Simulation summary

[DFT (PBEsol)] A15 Nb3Pt in Pm-3n, -1.5% biaxial strain in the (111) plane: volume = 16.6 Å^3/atom [experiment: unstrained Nb3Pt (Pm-3n): volume = 17.16 Å³/atom (diffraction)]
[DFT (PBEsol)] α-Al2O3 in R-3c, no. 167, (0001) biaxial strain, ε_∥ = -3.6%, ε_⊥ = 0: directionally averaged hole effective mass (harmonic mean) = 1.177 mₑ